[HSE06] BrF₈Nb [C2, no. 5]: computed band gap = 5.3 eV
[r2SCAN] LiV2CrH6 [C2/m]: energy of formation = -0.2 eV/atom
[r²SCAN+rVV10] CdSnTe₄Tl₂ [I-42m, no. 121]: volume = 33 Å³/atom; vs expt.: volume 32.02 Å³/atom (175 K, diffraction)
[r2SCAN] elpasolite-type AlF₆NaRb₂: shear modulus = 29.9 GPa, Young's modulus = 75 GPa
[r2SCAN] TaNi2 [Fd-3m], no spin: density = 13.09 g/cm³, cohesive energy = 5.97 eV/atom, states at Fermi level = 1.516 per eV per atom
[r2SCAN] LiNiRh₂ [Imm2, no. 44]: net moment = 0.0 μB/atom
[r²SCAN+U] Sr2FeWO6 [C2/m]: volume = 13 Å³/atom; vs expt.: Sr2FeWO6 (P21/c): volume 12.57 Å³/atom (diffraction)
[r²SCAN+U] BaFeNaO₆Rh [R3, no. 146] (remark: the magnetic order is undecided): net moment = 0.0 μB/atom
[r²SCAN+rVV10] Cs₂I₇Tl [I4/mmm, no. 139]: net moment = 0.0 μB/atom
[r²SCAN+rVV10] CoKO₂ [Cmcm, no. 63]: energy above competing phases = 52 meV/atom
[PBE] CsGdS2 [P63/mmc]: density = 4.89 g/cm³, energy above competing phases = -151 meV/atom, cohesive energy = 4.48 eV/atom
[r²SCAN+U] Cr₂LiMgO₇ [P1, no. 1]: density = 3.12 g/cm³